Calculated properties

According to DFT-r2SCAN, monoclinic CdSe2Zn in No. 8 (remark: without LO-TO splitting) has a top zone-centre optical mode of 211 cm⁻¹. At the PET-OMAD-S+D3(BJ) (machine-learned potential) level, hexagonal AlS in No. 194 (at 1.5 GPa) (remark: without LO-TO splitting) shows a top zone-centre optical mode of 518 cm⁻¹. At the HSE06+D3(BJ) level, rhombohedral Bi2MgTe4 in No. 166 (remark: without LO-TO splitting) shows a top zone-centre optical mode of 226 cm⁻¹. At the SevenNet-l3i5 (machine-learned potential) level, tetragonal BBaIr2P in No. 107 (remark: without LO-TO splitting) shows a top zone-centre optical mode of 578 cm⁻¹. At the MACE-MPA-0 (machine-learned potential) level, rhombohedral HInS2 in No. 160 (remark: without LO-TO splitting) shows a top zone-centre optical mode of 2299 cm⁻¹. At the DFT-r2SCAN level, trigonal Ag2MgTe2 in No. 164 (remark: without LO-TO splitting) shows a top zone-centre optical mode of 196 cm⁻¹. According to HSE06+D3(BJ), rhombohedral S5SeSn3 in No. 146 (-0.75% [11-20] uniaxial strain) (remark: without LO-TO splitting) has a top zone-centre optical mode of 349 cm⁻¹. According to DFT-PBEsol, tetragonal Ba2Br2MgS2 in No. 139 (remark: without LO-TO splitting) has a top zone-centre optical mode of 382 cm⁻¹. At the MEAM (force field) level, L12 Cu3Pd in No. 221 (at 3 GPa) (remark: without LO-TO splitting) shows a top zone-centre optical mode of 222 cm⁻¹. At the DFT-r2SCAN level, chalcopyrite AgInS2 (+1% [100] uniaxial strain) (remark: without LO-TO splitting) shows a top zone-centre optical mode of 323 cm⁻¹. According to DFT-r2SCAN, orthorhombic Ba4BiO8Ta in No. 65 (remark: without LO-TO splitting) has a top zone-centre optical mode of 792 cm⁻¹. At the PET-OMat-S (machine-learned potential) level, Zn3Al in Pm-3m (remark: without LO-TO splitting) shows a top zone-centre optical mode of 219 cm⁻¹. At the DFT-HSE06 level, TiHfGaAl in Pmmm (on the lattice of TiNbGaAl) (remark: without LO-TO splitting) shows a top zone-centre optical mode of 341 cm⁻¹. According to DFT-PBEsol, rhombohedral Pb5STe4 in No. 160 (remark: without LO-TO splitting) has a top zone-centre optical mode of 202 cm⁻¹. At the DFT-r2SCAN level, trigonal La2O3 in No. 164 (at 8 GPa) (remark: without LO-TO splitting) shows a top zone-centre optical mode of 465 cm⁻¹. In the lab, La2O3 (P-3m1) at ambient pressure shows a highest zone-centre phonon of 408 cm⁻¹ (single crystal, Raman spectroscopy). According to PET-MAD-S 1.6 (machine-learned potential), Bi2AsS in R-3m (remark: doubtful: it relaxed to a cell whose proportions differ from the given one's by over 8%; without LO-TO splitting) has a top zone-centre optical mode of 188 cm⁻¹. At the DFT-PBEsol level, cubic GaH4Rb in No. 216 (+1% biaxial strain parallel to (111), zero out-of-plane strain) (remark: without LO-TO splitting) shows a top zone-centre optical mode of 1790 cm⁻¹. At the DFT-PBEsol level, orthorhombic ClI2Li3 in No. 44 (+1.5% (001) biaxial strain) (remark: without LO-TO splitting) shows a top zone-centre optical mode of 355 cm⁻¹. According to DFT-r2SCAN, cubic AlCr in No. 221 (remark: not the ground state; without LO-TO splitting) has a top zone-centre optical mode of 330 cm⁻¹. According to DFT-HSE06, trigonal Al5Ni in No. 164 (remark: without LO-TO splitting) has a top zone-centre optical mode of 346 cm⁻¹. According to DFT-r2SCAN, AgCuTlInS4 in I-4 (remark: without LO-TO splitting) has a top zone-centre optical mode of 314 cm⁻¹. According to DFT-HSE06, RbIF2 in P63/mmc (remark: without LO-TO splitting) has a top zone-centre optical mode of 474 cm⁻¹. At the PET-MAD-S 1.6 (machine-learned potential) level, B20 NiSi in No. 198 (remark: without LO-TO splitting) shows a top zone-centre optical mode of 384 cm⁻¹. In the lab, NiSi (Pnma) shows a highest zone-centre phonon of 398 cm⁻¹ (film, Raman scattering at room temperature). According to HSEsol, hexagonal InPt5 in No. 189 (remark: without LO-TO splitting) has a top zone-centre optical mode of 182 cm⁻¹. According to DFT-r2SCAN, orthorhombic AuSn2 in No. 58 (+4.5% biaxial strain parallel to (010), zero out-of-plane strain) (remark: without LO-TO splitting) has a top zone-centre optical mode of 132 cm⁻¹. According to PET-OMAD-S (machine-learned potential), orthorhombic AlGa3P2Sb2 in No. 35 (remark: without LO-TO splitting) has a top zone-centre optical mode of 386 cm⁻¹. At the DFT-PBEsol level, rhombohedral AlGaN2 in No. 160 (-0.8% (0001) biaxial strain) (remark: without LO-TO splitting) shows a top zone-centre optical mode of 784 cm⁻¹. At the DFT-PBEsol level, Cd3SSe2 in Imm2 (remark: without LO-TO splitting) shows a top zone-centre optical mode of 269 cm⁻¹. According to DFT-HSE06, cubic AuMoZr2 in No. 225 (+3% biaxial strain parallel to (001), zero out-of-plane strain) (remark: without LO-TO splitting) has a top zone-centre optical mode of 185 cm⁻¹. At the DFT-PBEsol level, tetragonal BaCa2MgO in No. 123 (remark: without LO-TO splitting) shows a top zone-centre optical mode of 234 cm⁻¹. According to DFT-HSE06, LiAuH2 in R-3m (-2% uniaxial strain along [11-20]) (remark: without LO-TO splitting) has a top zone-centre optical mode of 2037 cm⁻¹. According to DFT-r2SCAN, CuInSe2 in P-4m2 (-3% biaxial strain in the (001) plane) (remark: without LO-TO splitting) has a top zone-centre optical mode of 221 cm⁻¹. In experiments on unstrained CuInSe2 (I-42d), the highest zone-centre phonon is 212 cm⁻¹ (unpolarised far-infrared reflectivity).